Within Tersoff (force field), low quartz (silica) ((0001)-plane biaxial strain: +1.2%) is found to have a cell volume per atom of 14 A^3/atom. In the lab, unstrained SiO2 (P3121) shows a volume of 12.58 Å³/atom (diffraction).